Relaxed structures from a DFT study of In on La's site in La2O3 (Ia-3)

They can include metastable forms and reference structures, such as a clean host or a free molecule. Learned potentials proposed many of the starting structures, and made any amorphous part.

A periodic cell (InLa31O48), relaxed in r2SCAN with forces of up to 0.11 eV/Å left:
80
Lattice="0 0 -11.3787 0 11.3787 0 11.3787 0 0" pbc="T T T"
La 8.585 2.453 -11.357
La 2.826 3.151 -11.359
O 9.882 9.973 -10.371
O 4.134 1.469 -10.216
O 7.3 4.215 -10.223
O 1.583 7.194 -10.231
O 10.37 1.493 -9.976
O 1.169 4.14 -9.909
O 6.861 7.29 -9.932
O 4.482 9.801 -9.929
O 1.404 10.371 -9.886
O 7.195 1.146 -9.802
O 4.23 4.524 -9.783
O 9.926 6.894 -9.803
La 5.711 2.84 -8.872
La 0.023 8.587 -8.929
La 3.149 0.027 -8.555
La 8.924 11.353 -8.589
La 2.517 5.716 -8.531
La 8.213 5.699 -8.547
La 0.023 2.826 -8.23
La 5.677 8.544 -8.219
O 9.927 4.52 -7.292
O 4.224 6.864 -7.266
O 7.16 10.222 -7.302
O 1.468 1.169 -7.241
O 4.526 1.596 -7.15
O 6.861 4.109 -7.16
O 1.156 7.3 -7.165
O 10.229 9.798 -7.195
O 9.798 1.45 -6.897
O 1.597 4.232 -6.854
O 7.265 7.155 -6.866
O 4.087 9.928 -6.861
La 0 0.001 -5.689
La 5.689 0.002 -5.691
La 2.851 2.514 -5.669
La 8.543 3.163 -5.704
La 5.688 5.688 -5.692
La 11.377 5.692 -5.692
La 2.83 8.214 -5.679
La 8.528 8.863 -5.716
O 7.292 1.45 -4.521
O 4.109 4.223 -4.516
O 9.778 7.147 -4.53
O 1.579 9.928 -4.484
O 1.152 1.583 -4.187
O 10.219 4.08 -4.219
O 4.513 7.266 -4.226
O 6.85 9.782 -4.233
O 4.217 1.157 -4.081
O 7.153 4.514 -4.116
O 1.448 6.859 -4.09
O 9.906 10.211 -4.143
La 5.701 2.833 -3.167
La 11.35 8.553 -3.153
La 8.859 5.667 -2.85
La 2.455 0.026 -2.792
La 3.162 5.679 -2.834
La 8.228 11.352 -2.826
La 11.351 2.791 -2.457
La 5.665 8.528 -2.517
O 1.448 4.484 -1.582
O 7.145 6.851 -1.596
O 4.185 10.229 -1.586
O 9.971 1.01 -1.496
O 6.894 1.578 -1.454
O 4.518 4.089 -1.456
O 10.21 7.236 -1.474
O 1.01 9.882 -1.412
O 9.794 4.185 -1.152
O 4.076 7.162 -1.158
O 7.236 9.908 -1.169
O 1.491 1.407 -1.01
La 5.686 0.001 -0.003
La 0 5.689 -0.002
La 5.687 5.687 -0.001
La 8.555 8.229 -0.031
La 2.79 8.927 -0.029
In 11.377 11.375 -0.005

A periodic cell (InLa31O48, charge +2), relaxed in r2SCAN with forces of up to 0.20 eV/Å left:
80
Lattice="0 0 -11.3787 0 11.3787 0 11.3787 0 0" pbc="T T T"
La 8.501 2.523 -11.377
La 11.376 5.674 -11.374
La 3.084 8.692 -11.361
La 2.808 3.161 -11.344
O 1.335 10.286 -10.603
O 9.876 10.084 -10.367
O 4.13 1.464 -10.213
O 7.298 4.225 -10.212
O 1.615 7.179 -10.208
O 10.283 1.621 -9.952
O 1.162 4.142 -9.896
O 6.844 7.29 -9.937
O 4.507 9.792 -9.88
O 7.167 1.163 -9.805
O 4.233 4.531 -9.8
O 9.934 6.951 -9.77
La 11.377 8.549 -8.979
La 5.713 2.867 -8.863
La 8.895 0.012 -8.542
La 3.25 0.066 -8.516
La 2.526 5.7 -8.51
La 8.212 5.705 -8.531
La 0.024 2.848 -8.198
La 5.698 8.517 -8.184
O 1.471 1.076 -7.309
O 9.923 4.528 -7.295
O 7.17 10.22 -7.288
O 4.506 1.542 -7.184
O 6.859 4.109 -7.155
O 4.219 6.869 -7.248
O 1.148 7.33 -7.178
O 10.268 9.797 -7.228
O 9.83 1.445 -6.844
O 1.592 4.211 -6.832
O 7.289 7.148 -6.846
O 4.076 9.937 -6.85
La 2.84 2.5 -5.668
La 8.54 3.165 -5.698
La 0.001 5.695 -5.714
La 5.686 5.681 -5.691
La 2.833 8.222 -5.66
La 8.556 8.867 -5.732
La 0.019 11.36 -5.673
La 5.699 11.356 -5.679
O 7.268 1.446 -4.535
O 4.104 4.19 -4.544
O 9.836 7.189 -4.502
O 6.867 9.769 -4.264
O 1.594 9.914 -4.278
O 1.173 1.579 -4.193
O 10.214 4.111 -4.236
O 4.501 7.248 -4.239
O 4.191 1.128 -4.052
O 7.152 4.523 -4.103
O 1.432 6.856 -4.093
O 9.931 10.19 -4.129
La 5.693 2.833 -3.173
La 11.303 8.468 -3.182
La 3.164 5.633 -2.87
La 8.855 5.677 -2.853
La 8.2 11.347 -2.861
La 2.519 0.076 -2.752
La 5.715 8.5 -2.576
La 11.345 2.854 -2.504
O 9.893 1.086 -1.563
O 1.439 4.504 -1.572
O 7.183 6.863 -1.594
O 4.191 10.152 -1.58
O 6.855 1.57 -1.463
O 4.5 4.052 -1.463
O 10.23 7.271 -1.449
O 9.779 4.22 -1.161
O 4.166 7.074 -1.214
O 7.237 9.911 -1.189
O 1.384 1.413 -1.017
O 1.093 9.894 -0.71
La 5.707 0.007 -0.013
In 11.116 0.28 -0.015
La 5.731 5.639 -0.028
La 8.528 8.254 -0.034

A periodic cell (InLa31O48, charge -2), relaxed in r2SCAN:
80
Lattice="0 0 -11.3787 0 11.3787 0 11.3787 0 0" pbc="T T T"
La 5.698 0.007 -11.372
La 0.006 5.699 -11.373
La 5.696 5.694 -11.372
La 8.542 8.218 -11.352
La 2.844 8.853 -11.343
O 4.102 1.473 -10.207
O 7.263 4.236 -10.221
O 1.592 7.114 -10.218
O 9.58 9.779 -9.99
O 1.171 4.102 -9.907
O 6.843 7.259 -9.902
O 4.598 9.808 -9.894
O 7.115 1.163 -9.787
O 10.041 1.771 -9.796
O 4.241 4.543 -9.778
O 9.909 6.791 -9.793
O 1.589 10.034 -9.601
La 5.69 2.842 -8.863
La 11.355 8.553 -8.843
La 8.853 0.035 -8.535
La 2.515 5.689 -8.538
La 8.212 5.674 -8.537
La 3.169 11.364 -8.531
La 11.365 2.846 -8.209
La 5.715 8.549 -8.198
O 1.472 1.172 -7.276
O 9.914 4.544 -7.251
O 4.241 6.852 -7.274
O 7.154 10.233 -7.245
O 4.543 1.601 -7.137
O 6.851 4.107 -7.136
O 1.158 7.263 -7.144
O 10.234 9.802 -7.095
O 9.807 1.485 -6.783
O 1.601 4.241 -6.836
O 7.288 7.152 -6.842
O 4.129 9.915 -6.834
La 0.006 0.007 -5.68
La 5.693 0.007 -5.682
La 2.842 2.515 -5.687
La 8.548 3.181 -5.663
La 0.007 5.695 -5.686
La 5.698 5.7 -5.681
La 2.843 8.213 -5.706
La 8.551 8.876 -5.674
O 1.586 9.911 -4.589
O 7.259 1.478 -4.534
O 4.106 4.242 -4.527
O 9.79 7.148 -4.533
O 1.162 1.593 -4.263
O 10.232 4.133 -4.224
O 4.537 7.289 -4.227
O 6.846 9.791 -4.23
O 4.235 1.159 -4.115
O 7.151 4.538 -4.09
O 1.477 6.844 -4.12
O 9.918 10.222 -4.086
La 5.674 2.844 -3.165
La 0.028 8.542 -3.161
La 8.218 0.027 -2.837
La 3.18 5.715 -2.831
La 8.875 5.704 -2.828
La 2.535 11.354 -2.826
La 0.034 2.844 -2.525
La 5.704 8.552 -2.503
O 9.781 1.385 -1.793
O 1.484 4.596 -1.572
O 7.147 6.846 -1.589
O 1.392 9.578 -1.603
O 4.284 10.235 -1.577
O 6.792 1.587 -1.468
O 4.543 4.129 -1.463
O 10.221 7.292 -1.462
O 1.773 1.586 -1.341
O 7.292 9.918 -1.158
O 9.8 4.284 -1.144
O 4.133 7.155 -1.146
La 8.553 2.536 -0.024
La 2.845 3.17 -0.013
In 11.365 11.374 -0.012

A periodic cell (InLa31O48, charge -1, atomic moments summing to 0.7 μB), relaxed in r2SCAN:
80
Lattice="0 0 -11.3787 0 11.3787 0 11.3787 0 0" pbc="T T T"
In 0.004 0.009 -11.374
La 5.695 0.006 -11.372
La 8.571 2.496 -11.376
La 2.837 3.168 -11.366
La 0.006 5.696 -11.373
La 5.695 5.696 -11.373
La 8.55 8.222 -11.377
La 2.823 8.894 -11.371
O 4.124 1.477 -10.208
O 7.281 4.232 -10.217
O 1.588 7.159 -10.219
O 9.747 9.888 -10.182
O 10.213 1.626 -9.89
O 1.17 4.125 -9.902
O 6.853 7.28 -9.913
O 4.545 9.811 -9.906
O 7.16 1.161 -9.791
O 4.24 4.541 -9.779
O 9.919 6.845 -9.798
O 1.49 10.21 -9.751
La 5.705 2.85 -8.86
La 0.003 8.571 -8.883
La 8.894 0.008 -8.556
La 3.167 0.011 -8.54
La 2.518 5.704 -8.53
La 8.215 5.694 -8.539
La 0.011 2.838 -8.21
La 5.698 8.551 -8.203
O 1.477 1.171 -7.253
O 9.924 4.535 -7.269
O 4.234 6.861 -7.266
O 7.159 10.228 -7.269
O 4.54 1.601 -7.138
O 6.86 4.115 -7.144
O 1.163 7.281 -7.147
O 10.232 9.803 -7.144
O 9.81 1.473 -6.835
O 1.601 4.24 -6.839
O 7.278 7.157 -6.849
O 4.111 9.925 -6.843
La 0.006 0.006 -5.682
La 5.696 0.006 -5.683
La 2.849 2.518 -5.673
La 8.55 3.176 -5.681
La 0.006 5.695 -5.683
La 5.695 5.697 -5.683
La 2.84 8.216 -5.686
La 8.542 8.874 -5.691
O 7.279 1.467 -4.524
O 4.114 4.235 -4.518
O 9.788 7.15 -4.529
O 1.581 9.92 -4.535
O 1.16 1.588 -4.218
O 10.227 4.11 -4.219
O 4.53 7.279 -4.222
O 6.849 9.789 -4.228
O 4.232 1.163 -4.097
O 7.156 4.531 -4.1
O 1.466 6.854 -4.1
O 9.914 10.22 -4.111
La 5.693 2.841 -3.162
La 0.002 8.551 -3.157
La 2.496 0.002 -2.809
La 8.222 0.002 -2.828
La 3.175 5.697 -2.828
La 8.873 5.687 -2.836
La 0.007 2.822 -2.484
La 5.686 8.543 -2.506
O 9.889 1.195 -1.63
O 1.472 4.544 -1.568
O 7.149 6.85 -1.591
O 4.234 10.233 -1.575
O 6.845 1.582 -1.458
O 4.535 4.111 -1.453
O 10.22 7.267 -1.465
O 1.199 9.746 -1.492
O 1.627 1.49 -1.168
O 4.11 7.159 -1.152
O 7.266 9.915 -1.159
O 9.803 4.234 -1.146

A periodic cell (InLa31O48), relaxed in r2SCAN with forces of up to 0.14 eV/Å left:
80
Lattice="0 0 -11.3787 0 11.3787 0 11.3787 0 0" pbc="T T T"
La 2.833 3.154 -11.357
La 5.68 5.686 -11.377
La 8.54 8.223 -11.368
La 0.054 0.038 -11.332
La 5.661 0.023 -11.346
La 2.862 8.91 -11.338
O 7.269 4.229 -10.222
O 1.595 7.179 -10.207
O 9.839 9.937 -10.213
O 3.966 1.395 -10.11
O 10.212 1.6 -9.908
O 1.151 4.116 -9.921
O 6.835 7.292 -9.917
O 4.525 9.858 -9.878
O 7.143 1.167 -9.793
O 4.217 4.513 -9.789
O 9.921 6.875 -9.78
O 1.579 10.32 -9.688
La 5.66 2.817 -8.854
La 0.042 8.568 -8.86
In 3.184 0 -8.539
La 8.866 0.002 -8.536
La 2.513 5.689 -8.535
La 8.204 5.688 -8.534
La 0.045 2.81 -8.214
La 5.662 8.558 -8.222
O 1.582 1.06 -7.383
O 9.922 4.502 -7.293
O 4.218 6.864 -7.282
O 7.141 10.213 -7.279
O 4.526 1.521 -7.195
O 6.833 4.083 -7.159
O 1.15 7.264 -7.152
O 10.21 9.781 -7.165
O 3.967 9.985 -6.967
O 9.84 1.444 -6.857
O 1.593 4.201 -6.862
O 7.268 7.149 -6.853
La 2.865 2.471 -5.736
La 8.537 3.16 -5.705
La 5.685 5.691 -5.696
La 11.373 5.676 -5.694
La 2.833 8.227 -5.717
La 8.53 8.86 -5.688
La 0.053 11.339 -5.739
La 5.659 11.362 -5.723
O 7.26 1.446 -4.552
O 4.094 4.218 -4.543
O 9.796 7.151 -4.527
O 1.591 9.903 -4.503
O 1.164 1.571 -4.277
O 10.206 4.098 -4.235
O 4.517 7.288 -4.236
O 6.842 9.792 -4.226
O 4.222 1.145 -4.126
O 7.148 4.521 -4.114
O 1.456 6.851 -4.115
O 9.93 10.223 -4.124
La 5.679 2.841 -3.192
La 11.377 8.536 -3.163
La 8.852 5.691 -2.85
La 8.208 0 -2.843
La 3.162 5.69 -2.846
La 2.514 11.377 -2.845
La 11.374 2.839 -2.534
La 5.683 8.54 -2.503
O 9.932 1.154 -1.571
O 1.453 4.526 -1.582
O 7.149 6.856 -1.577
O 4.225 10.235 -1.564
O 6.839 1.59 -1.469
O 4.516 4.092 -1.46
O 10.205 7.279 -1.46
O 1.161 9.805 -1.418
O 1.59 1.476 -1.19
O 9.796 4.229 -1.168
O 4.096 7.165 -1.151
O 7.258 9.933 -1.139
La 8.53 2.514 -0.007
La 11.377 5.706 0.001

A periodic cell (InLa31O48, charge +2), relaxed in r2SCAN with forces of up to 0.37 eV/Å left:
80
Lattice="0 0 -11.3787 0 11.3787 0 11.3787 0 0" pbc="T T T"
La 0.006 0.053 -11.376
La 8.534 2.532 -11.366
La 2.808 3.193 -11.377
La 5.689 5.681 -11.366
La 11.376 5.708 -11.36
La 8.565 8.218 -11.36
La 5.707 0.038 -11.345
La 2.791 8.89 -11.347
O 3.967 1.399 -10.176
O 7.246 4.2 -10.19
O 1.578 7.207 -10.184
O 9.838 9.928 -10.193
O 10.192 1.599 -9.906
O 1.159 4.131 -9.907
O 6.879 7.256 -9.902
O 7.119 1.162 -9.762
O 4.226 4.507 -9.772
O 1.551 10.44 -9.769
O 9.938 6.876 -9.75
O 4.513 9.73 -9.675
La 5.656 2.827 -8.816
La 0.031 8.584 -8.833
In 2.919 0.374 -8.673
La 8.253 5.623 -8.537
La 2.523 5.689 -8.526
La 8.865 11.373 -8.519
O 4.025 9.977 -8.252
La 11.375 2.849 -8.223
La 5.866 8.364 -8.157
O 1.472 1.11 -7.36
O 9.917 4.493 -7.26
O 4.391 1.424 -7.211
O 4.253 6.873 -7.212
O 7.147 10.169 -7.228
O 6.824 4.034 -7.117
O 1.166 7.261 -7.134
O 10.222 9.788 -7.127
O 1.596 4.208 -6.856
O 9.815 1.441 -6.837
O 7.342 7.072 -6.808
La 5.783 0.08 -5.692
La 2.848 2.494 -5.691
La 8.558 3.156 -5.67
La 11.366 5.667 -5.693
La 0.011 11.361 -5.684
La 5.695 5.643 -5.635
La 2.782 8.105 -5.646
La 8.564 8.853 -5.646
O 7.246 1.425 -4.566
O 1.683 9.917 -4.575
O 4.102 4.195 -4.505
O 9.825 7.152 -4.495
O 1.179 1.574 -4.247
O 10.215 4.113 -4.221
O 1.507 6.865 -4.155
O 4.516 7.288 -4.21
O 6.81 9.814 -4.229
O 4.257 1.116 -4.133
O 7.148 4.49 -4.065
O 9.937 10.207 -4.074
La 0.012 8.528 -3.154
La 5.673 2.835 -3.147
La 2.534 0.007 -2.835
La 3.182 5.689 -2.81
La 8.856 5.696 -2.822
La 8.2 11.365 -2.816
La 11.372 2.855 -2.521
La 5.67 8.551 -2.469
O 9.893 1.179 -1.59
O 1.455 4.551 -1.582
O 7.144 6.873 -1.567
O 10.227 7.299 -1.451
O 4.22 10.23 -1.453
O 6.808 1.554 -1.423
O 4.523 4.102 -1.448
O 1.169 9.793 -1.444
O 1.586 1.484 -1.193
O 9.789 4.244 -1.138
O 4.085 7.174 -1.115
O 7.261 9.938 -1.11

A periodic cell (InLa31O48, charge +4), relaxed in r2SCAN with forces of up to 0.47 eV/Å left:
80
Lattice="0 0 -11.3787 0 11.3787 0 11.3787 0 0" pbc="T T T"
La 5.684 5.696 -11.363
La 11.368 5.763 -11.377
La 8.548 8.241 -11.374
La 2.844 8.938 -11.363
La 0.025 0.055 -11.331
O 7.271 4.247 -10.196
O 1.625 7.211 -10.211
O 9.841 9.952 -10.21
O 4.695 9.965 -9.964
O 7.126 1.2 -9.856
O 10.209 1.61 -9.917
O 1.141 4.141 -9.942
O 6.792 7.34 -9.922
O 4.14 11.32 -9.91
O 4.216 4.335 -9.791
O 9.906 6.891 -9.793
O 1.569 10.289 -9.551
La 5.757 2.85 -8.785
La 0.024 8.561 -8.816
La 8.849 0.013 -8.544
La 2.519 5.676 -8.534
La 8.215 5.712 -8.546
La 11.36 2.861 -8.228
La 5.718 8.507 -8.153
In 2.903 11.281 -8.134
O 1.439 1.11 -7.296
O 4.339 1.494 -7.342
O 9.896 4.537 -7.289
O 4.224 6.854 -7.295
O 7.129 10.218 -7.279
O 6.814 4.066 -7.164
O 1.157 7.242 -7.152
O 10.192 9.806 -7.152
O 9.792 1.471 -6.861
O 1.575 4.22 -6.878
O 7.251 7.168 -6.866
O 3.966 9.927 -6.943
La 5.668 0.005 -5.725
La 2.832 2.537 -5.71
La 8.542 3.18 -5.698
La 5.667 5.703 -5.69
La 11.368 5.688 -5.685
La 2.808 8.198 -5.688
La 8.533 8.861 -5.686
La 11.366 11.371 -5.688
O 7.244 1.47 -4.606
O 4.082 4.247 -4.547
O 9.782 7.158 -4.516
O 1.587 9.921 -4.51
O 6.828 9.83 -4.263
O 4.221 1.182 -4.165
O 1.175 1.605 -4.239
O 10.21 4.098 -4.217
O 4.523 7.296 -4.233
O 7.14 4.544 -4.127
O 1.445 6.862 -4.085
O 9.927 10.21 -4.118
La 5.677 2.882 -3.216
La 11.375 8.545 -3.142
La 2.54 0.015 -2.867
La 8.272 0.046 -2.939
La 3.175 5.737 -2.855
La 8.848 5.704 -2.842
La 0.01 2.868 -2.537
La 5.696 8.535 -2.547
O 9.976 1.176 -1.585
O 7.127 6.857 -1.572
O 4.269 10.255 -1.603
O 6.926 1.664 -1.541
O 4.5 4.116 -1.467
O 1.491 4.552 -1.547
O 10.189 7.308 -1.455
O 1.194 9.804 -1.389
O 9.82 4.262 -1.174
O 7.34 9.958 -1.232
O 1.664 1.474 -1.133
O 4.088 7.211 -1.126
La 5.9 0.047 -0.226
La 2.738 3.283 -0.081
La 8.586 2.581 -0.014

A periodic cell (InLa31O48, charge -2), relaxed in r2SCAN with forces of up to 0.13 eV/Å left:
80
Lattice="0 0 -11.3787 0 11.3787 0 11.3787 0 0" pbc="T T T"
La 5.679 5.71 -11.375
La 2.849 8.866 -11.368
La 5.682 11.352 -11.362
O 4.348 1.667 -10.548
O 7.276 4.225 -10.239
O 1.591 7.114 -10.239
O 9.74 9.91 -10.23
O 4.688 9.569 -10.083
O 10.225 1.581 -9.92
O 1.145 4.111 -9.919
O 6.887 7.241 -9.915
O 1.333 10.072 -9.935
O 7.183 1.142 -9.791
O 4.219 4.573 -9.794
O 9.922 6.834 -9.822
La 5.669 2.818 -8.902
La 11.367 8.524 -8.876
La 8.864 0.003 -8.537
La 2.51 5.692 -8.543
La 8.195 5.692 -8.544
In 3.097 11.371 -8.506
La 11.376 2.854 -8.2
La 5.666 8.569 -8.198
O 9.925 4.551 -7.268
O 4.217 6.835 -7.285
O 7.171 10.238 -7.284
O 6.886 4.156 -7.167
O 1.147 7.276 -7.157
O 10.218 9.798 -7.152
O 1.341 1.29 -7.129
O 4.687 1.817 -6.999
O 9.744 1.477 -6.847
O 1.591 4.266 -6.841
O 7.274 7.163 -6.847
O 4.242 9.808 -6.654
La 5.675 0.039 -5.726
La 11.374 0.024 -5.687
La 2.848 2.521 -5.705
La 8.519 3.189 -5.701
La 0.002 5.698 -5.693
La 5.68 5.685 -5.712
La 2.854 8.218 -5.696
La 8.521 8.878 -5.698
O 7.291 1.492 -4.512
O 4.103 4.247 -4.521
O 9.778 7.152 -4.537
O 1.57 9.922 -4.545
O 1.143 1.58 -4.177
O 10.212 4.111 -4.228
O 4.535 7.265 -4.232
O 6.864 9.803 -4.233
O 4.224 1.171 -4.075
O 7.145 4.546 -4.109
O 1.448 6.856 -4.101
O 9.907 10.213 -4.103
La 5.688 2.845 -3.169
La 11.375 8.546 -3.186
La 8.2 0.006 -2.856
La 3.176 5.699 -2.857
La 8.86 5.692 -2.851
La 2.51 0.005 -2.848
La 11.373 2.838 -2.515
La 5.684 8.549 -2.533
O 9.913 1.164 -1.596
O 1.448 4.539 -1.615
O 7.147 6.846 -1.598
O 4.224 10.218 -1.628
O 6.885 1.588 -1.484
O 4.54 4.15 -1.488
O 10.215 7.273 -1.476
O 1.148 9.805 -1.519
O 1.57 1.466 -1.155
O 9.778 4.23 -1.164
O 4.102 7.148 -1.189
O 7.301 9.895 -1.208
La 8.528 2.504 -0.004
La 2.861 3.182 -0.02
La 0.002 5.685 -0.009
La 8.521 8.201 -0.008
La 0.001 11.361 -0.003

A periodic cell (InLa31O48, charge -1, atomic moments summing to 0.8 μB), relaxed in r2SCAN with forces of up to 0.17 eV/Å left:
80
Lattice="0 0 -11.3787 0 11.3787 0 11.3787 0 0" pbc="T T T"
La 0.034 0.016 -11.355
La 2.852 8.896 -11.358
La 5.673 11.376 -11.359
O 4.19 1.541 -10.352
O 7.28 4.232 -10.232
O 1.592 7.158 -10.223
O 9.799 9.926 -10.222
O 4.611 9.702 -9.995
O 10.222 1.595 -9.914
O 1.149 4.117 -9.921
O 6.865 7.269 -9.914
O 7.172 1.159 -9.797
O 4.218 4.554 -9.794
O 9.926 6.859 -9.799
O 1.467 10.217 -9.778
La 5.663 2.822 -8.885
La 0.018 8.548 -8.864
La 8.867 0.004 -8.538
La 2.509 5.694 -8.541
La 8.203 5.694 -8.54
In 3.121 11.371 -8.503
La 0.03 2.831 -8.213
La 5.663 8.566 -8.216
O 1.472 1.142 -7.272
O 9.929 4.521 -7.29
O 4.217 6.855 -7.285
O 7.153 10.229 -7.282
O 6.864 4.125 -7.169
O 1.147 7.271 -7.154
O 10.213 9.791 -7.157
O 4.597 1.679 -7.1
O 9.801 1.464 -6.855
O 1.593 4.226 -6.857
O 7.275 7.16 -6.854
O 4.078 9.929 -6.844
La 5.66 0.017 -5.728
La 2.851 2.496 -5.717
La 8.527 3.181 -5.708
La 5.688 5.691 -5.708
La 11.376 5.683 -5.699
La 2.842 8.225 -5.714
La 8.525 8.864 -5.691
La 0.023 11.37 -5.71
O 7.279 1.469 -4.54
O 4.1 4.231 -4.537
O 9.793 7.152 -4.534
O 1.581 9.911 -4.523
O 1.151 1.577 -4.234
O 10.208 4.105 -4.236
O 4.523 7.284 -4.241
O 6.849 9.802 -4.241
O 4.219 1.161 -4.102
O 7.146 4.533 -4.114
O 1.453 6.859 -4.114
O 9.92 10.219 -4.117
La 5.69 2.841 -3.181
La 11.374 8.544 -3.17
La 8.205 0.001 -2.852
La 3.171 5.699 -2.855
La 8.855 5.694 -2.853
La 2.509 0.003 -2.846
La 11.376 2.842 -2.529
La 5.69 8.548 -2.525
O 9.927 1.159 -1.583
O 1.451 4.539 -1.605
O 7.148 6.854 -1.59
O 4.222 10.223 -1.606
O 6.87 1.591 -1.479
O 4.528 4.124 -1.48
O 10.212 7.278 -1.47
O 1.149 9.809 -1.461
O 1.582 1.477 -1.175
O 9.794 4.234 -1.171
O 4.099 7.162 -1.171
O 7.293 9.91 -1.183
La 8.534 2.519 -0.011
La 2.854 3.173 0.001
La 0.002 5.702 -0.004
La 5.686 5.698 0
La 8.535 8.211 -0.002

A periodic cell (InLa31O48, charge +3, atomic moments summing to 0.9 μB), relaxed in r2SCAN with forces of up to 0.13 eV/Å left:
80
Lattice="0 0 -11.3787 0 11.3787 0 11.3787 0 0" pbc="T T T"
La -0.001 0.051 -11.366
La 8.544 2.536 -11.372
La 5.687 5.667 -11.361
La 11.376 5.715 -11.365
La 8.567 8.219 -11.363
O 3.978 1.411 -10.216
O 7.253 4.193 -10.186
O 1.583 7.218 -10.184
O 9.846 9.925 -10.192
O 10.191 1.599 -9.907
O 1.154 4.138 -9.906
O 6.88 7.248 -9.894
O 7.119 1.152 -9.777
O 4.225 4.501 -9.759
O 9.931 6.869 -9.743
O 4.547 9.774 -9.663
O 1.59 10.427 -9.745
La 5.671 2.822 -8.843
La 0.02 8.569 -8.825
In 2.848 0.488 -8.713
La 8.268 5.602 -8.54
La 2.519 5.693 -8.521
La 8.866 11.372 -8.524
O 4.07 10.029 -8.397
La 11.353 2.865 -8.213
La 5.927 8.309 -8.125
O 1.431 1.155 -7.342
O 4.368 1.321 -7.242
O 9.907 4.495 -7.245
O 4.255 6.923 -7.221
O 7.121 10.154 -7.231
O 6.795 4.009 -7.118
O 1.159 7.26 -7.12
O 10.201 9.783 -7.125
O 1.599 4.21 -6.852
O 9.791 1.439 -6.835
O 7.359 7.052 -6.809
La 5.807 0.072 -5.653
La 2.837 2.49 -5.681
La 8.549 3.155 -5.665
La 11.363 5.657 -5.675
La 11.376 11.359 -5.691
La 5.692 5.63 -5.633
La 2.768 8.098 -5.61
La 8.576 8.841 -5.625
O 1.675 9.926 -4.561
O 7.258 1.421 -4.538
O 4.101 4.193 -4.516
O 9.822 7.148 -4.488
O 1.187 1.581 -4.256
O 10.203 4.106 -4.212
O 4.519 7.272 -4.205
O 6.827 9.815 -4.216
O 4.265 1.125 -4.133
O 7.139 4.5 -4.07
O 1.5 6.857 -4.132
O 9.942 10.207 -4.077
La -0.001 8.521 -3.15
La 5.672 2.852 -3.147
La 2.543 0.017 -2.831
La 3.183 5.679 -2.808
La 8.847 5.69 -2.812
La 8.232 11.355 -2.807
La 0.003 2.859 -2.525
La 5.677 8.538 -2.474
O 9.916 1.165 -1.575
O 1.456 4.553 -1.581
O 7.135 6.872 -1.554
O 10.219 7.301 -1.451
O 6.824 1.566 -1.442
O 4.523 4.106 -1.448
O 1.174 9.778 -1.438
O 4.221 10.225 -1.448
O 1.583 1.479 -1.188
O 9.796 4.24 -1.131
O 4.076 7.178 -1.106
O 7.254 9.945 -1.106
La 5.725 0.096 -0.04
La 2.806 3.205 -0.009
La 2.762 8.879 -0.014

A periodic cell (InLa31O48, charge -1, atomic moments summing to 0.7 μB), relaxed in r2SCAN:
80
Lattice="0 0 -11.3787 0 11.3787 0 11.3787 0 0" pbc="T T T"
La 5.692 0.007 -11.376
La 2.83 3.164 -11.368
La 5.68 5.694 -11.375
La 2.815 8.901 -11.374
O 4.111 1.475 -10.213
O 7.277 4.226 -10.228
O 1.579 7.165 -10.23
O 9.674 9.841 -10.113
O 10.219 1.62 -9.911
O 1.171 4.122 -9.91
O 6.846 7.272 -9.919
O 4.541 9.812 -9.91
O 7.152 1.166 -9.795
O 4.223 4.532 -9.785
O 9.918 6.824 -9.806
O 1.483 10.207 -9.758
La 5.695 2.849 -8.869
La 11.363 8.581 -8.893
La 8.887 0.009 -8.559
La 3.152 0.008 -8.548
La 2.507 5.714 -8.541
La 8.209 5.688 -8.546
La 0.008 2.835 -8.221
La 5.697 8.55 -8.209
O 1.471 1.174 -7.256
O 9.919 4.529 -7.278
O 4.229 6.86 -7.274
O 7.152 10.233 -7.269
O 6.851 4.11 -7.151
O 1.152 7.284 -7.156
O 4.532 1.602 -7.145
O 10.234 9.81 -7.131
O 7.277 7.156 -6.855
O 4.103 9.926 -6.85
O 9.812 1.48 -6.834
O 1.598 4.242 -6.849
La 0.004 0.011 -5.683
La 5.689 0.006 -5.686
La 2.844 2.519 -5.68
La 8.542 3.178 -5.689
La 5.691 5.698 -5.688
La 11.373 5.7 -5.697
La 2.832 8.217 -5.696
La 8.535 8.875 -5.695
O 7.281 1.462 -4.524
O 4.104 4.236 -4.522
O 9.783 7.155 -4.534
O 1.588 9.927 -4.53
O 1.165 1.596 -4.208
O 10.221 4.109 -4.225
O 4.519 7.281 -4.23
O 6.846 9.79 -4.227
O 4.223 1.162 -4.096
O 7.147 4.527 -4.104
O 1.454 6.857 -4.105
O 9.912 10.222 -4.114
La 5.687 2.837 -3.168
La 11.373 8.556 -3.152
La 2.495 0.002 -2.811
La 3.165 5.702 -2.835
La 8.863 5.694 -2.847
La 8.223 11.372 -2.824
La 11.371 2.836 -2.493
La 5.683 8.532 -2.508
O 9.905 1.189 -1.626
O 1.467 4.528 -1.582
O 7.139 6.838 -1.595
O 4.233 10.233 -1.585
O 6.849 1.583 -1.464
O 4.521 4.103 -1.461
O 10.218 7.263 -1.471
O 1.2 9.759 -1.498
O 9.789 4.236 -1.156
O 4.096 7.158 -1.156
O 7.257 9.912 -1.162
O 1.573 1.457 -1.129
In 0.022 0.058 -0.066
La 8.567 2.493 0.001
La 0.003 5.696 0
La 8.547 8.222 0
